GGA-PBEsol run on cubic Laves phase LaAl2 (space group No. 227) finished: formation energy = -0.51 eV/atom [lab value: formation enthalpy = -36 kcal/mol, or -0.52 eV/atom (298 K)]
GGA-PBEsol run on cubic ZrO2 (space group Fm-3m) finished: lowest ω_opt(Γ) (< 0 if imaginary) = 246.1 1/cm
GGA-PBEsol run on MoRe (space group No. 35), under 9 GPa finished: calculated E_g = 0.00 eV [lab value: MoRe (phase not stated) at ambient pressure: band gap = 0 eV (a metal, no gap)]
PBEsol+D3 run on buetschliite (K2CaC2O6), +4.5% [1-100] uniaxial strain finished: strain energy = 7.647 meV atom⁻¹, uniaxial stress (+ tensile, − compressive) = 4.141 GPa
rev-vdW-DF2 run on Sn2Ge3Se5 (space group No. 12), biaxial ε_∥ = +2%, (001) plane finished: average volume per atom = 26.0 Å3/atom
r²SCAN run on In3Sn (space group No. 8) finished: formation energy = 0.03 eV/atom
GGA-PBEsol run on NbSe2, two-dimensional crystal, uniaxially strained in-plane by -1.2%, normal to a shortest lattice vector finished: nearest-neighbor distance averaged over all atoms = 2.577 angstrom, vertical height h between the lowest and highest atoms = 3.350 angstrom, distance from niobium to the closest atom in its first coordination shell = 2.577 angstrom, maximum first-shell Nb–neighbour separation r_max = 2.586 angstrom, resulting in-plane strain in the transverse direction = 0.468 %
GGA-PBE run on ReMoN2O2 (space group Pc), at 2 GPa finished: maximum first-shell Mo–neighbour separation r_max = 2.143 angstrom, volumetric strain = -0.740 %
EAM (force field) run on CoAgCu3 (space group I4mm), +1.6% biaxial strain in the (001) plane finished: average volume per atom = 13.2 Å3/atom
DFT-LDA run on LiSbSe2 (space group No. 8), biaxial ε_∥ = -1.5%, (001) plane finished: strain energy = 4.584 meV atom⁻¹, avg. in-plane stress (+ = tension) = -2.265 GPa
GW (G0W0@PBE) run on tausonite (SrTiO3), biaxial ε_∥ = -1%, (111) plane finished: calculated minimum vertical band gap = 3.667 eV [lab value: unstrained SrTiO3 (Pm-3m): smallest direct gap = 3.85 eV (spectroscopic ellipsometry at room temperature)]
MACE-MPA-0 (machine-learned potential) run on TaSbS5 (space group No. 107) (remark: without LO-TO splitting) finished: highest phonon wavenumber at q = 0 (without LO–TO splitting) = 443 1/cm